At the PBE level, orthorhombic CrVO4 in Cmcm shows a formation energy from the elements of -2.20 eV/atom.

At the r²SCAN level, Na3FeSnS5 in C222 shows an average volume per atom of 25.6 Å³/atom.

At the r²SCAN level, YZrF₇ in P2₁/m, no. 11 shows an average volume per atom of 15.6 Å³/atom.

According to r2SCAN+U, MnV₃O₅ in P-1, no. 2 has a volumetric mass density of 4.91 g cm⁻³ and a N(E_F) of 0.202 per eV per atom.

According to PBEsol, Mg₂NiSi in P6₃/mmc, no. 194 has a volumetric mass density of 3.46 g cm⁻³ and a N(E_F) of 0.45 per eV per atom.

In the lab, Ba2YNbO6 (Fm-3m) shows a volume of 14.99 Å³/atom (diffraction). According to HSE06, cubic double perovskite Ba₂YNbO₆ has an average volume per atom of 15.0 Å³/atom.

At the HSE06 level, Sm3GaO6 in Cmc21 (remark: 4f levels left out) shows a calculated minimum direct energy gap of 5.50 eV.

Experimentally, SiO2 (P3221) has a volume of 12.55 Å³/atom (diffraction). According to PBEsol, SiO₂ in I-4m2, no. 119 has an average volume per atom of 21.1 Å³/atom.

At the HSEsol level, Li2CdSiSe4 in I-4 shows a net magnetic moment μ of 0.00 μB/atom.

When LiInS2 (Pna21) is measured, the density is 3.44 g/cm³ (single crystal, annealed, rose-coloured). According to r²SCAN, orthorhombic LiInS₂ has a volumetric mass density of 3.37 g cm⁻³, an energy relative to competing phases of -63 meV/atom and a cohesive energy of 3.61 eV/atom.

At the r²SCAN level, Pb(BF₄)₂ in C2, no. 5 shows a net magnetic moment μ of 0.00 μB/atom.

According to PBEsol+DMFT at 600 K, Rb₂MnCl₅ in P4/nmm, no. 129 (double counting: following, kelvin: 600) has a share of the density of states projected onto magnetic ions at the poorer edge of that gap of 41 %.

According to r²SCAN, NiSnTe in Pmn2₁, no. 31 has an average volume per atom of 21.6 Å³/atom.

When Mn2Ga2S5 (P-3m1) is measured, the density is 3.73 g/cm³ (trigonal). According to r2SCAN+rVV10, Mn₂Ga₂S₅ in P-3m1, no. 164 has a volumetric mass density of 3.83 g cm⁻³, an energy relative to competing phases of 14 meV/atom and a cohesive energy of 4.10 eV/atom.

According to r2SCAN+rVV10, CsTlHgF6 in Pmmm (no spin) has a formation energy from the elements of -2.09 eV/atom.

At the r²SCAN level, Ti5Al11 in P4mm shows a net magnetic moment μ of 0.00 μB/atom.

In the lab, CsSnCl3 (Pm-3m) shows a volume of 33.35 Å³/atom (diffraction). According to PBE, CsSnCl₃ in P-3m1, no. 164 has an average volume per atom of 44.9 Å³/atom.

According to r²SCAN, KLiFeS₂ in Cm, no. 8 has an average volume per atom of 20.3 Å³/atom.

According to r²SCAN, Zr₆CoBi₂ in P-62m, no. 189 has an average volume per atom of 22.1 Å³/atom.

At the r2SCAN+U+rVV10 level, ScTi₈Cl₁₈ in P1, no. 1 shows a volumetric mass density of 2.86 g cm⁻³ and an energy relative to competing phases of 18 meV/atom.

At the r²SCAN level, RaBa₂ScS₄Cl in I4/mcm, no. 140 shows a formation energy from the elements of -2.44 eV/atom.

At the r²SCAN level, Bi₂U₂Ta₂O₁₃ in P1, no. 1 shows a volumetric mass density of 10.25 g cm⁻³, an energy relative to competing phases of 118 meV/atom and a cohesive energy of 6.31 eV/atom.

According to PBE, CaPt(CN)2 in Cmcm has a formation energy from the elements of -0.36 eV/atom.

At the r²SCAN level, Na2HgSnS4 in I-4 shows an average volume per atom of 27.0 Å³/atom.

According to r²SCAN, BaRuO₄ in P2₁, no. 4 has a formation energy from the elements of -1.81 eV/atom.

According to HSE06, monoclinic ErNbO₄ (remark: 4f moments left out) has a net magnetic moment μ of 0.00 μB/atom.

According to r²SCAN, ThFe₂Co₃ in P6/mmm, no. 191 has a net magnetic moment μ of 1.54 μB/atom.

At the PBEsol level, BaV2As2 in I4/mmm shows a volumetric mass density of 6.35 g cm⁻³ and a N(E_F) of 0.67 per eV per atom.

According to r2SCAN+rVV10, GdZnI₅ in P4/n, no. 85 has a net magnetic moment μ of 0.00 μB/atom.

According to PBE, Ca₅As₃ in I4/mcm, no. 140 has a largest local moment of 0.05 μB, a magnetization of 0.05 T, an absolute spin polarisation at the Fermi level of 36 % and an energy of the lowest non-ferromagnetic order relative to the ferromagnetic state of 18 meV per magnetic atom.

According to HSE06, Na4SiO4 in P42/nmc has a calculated energy band gap of 5.15 eV.

At the r2SCAN+U level, La₂MnPdO₆ in R-3, no. 148 shows a volumetric mass density of 7.09 g cm⁻³.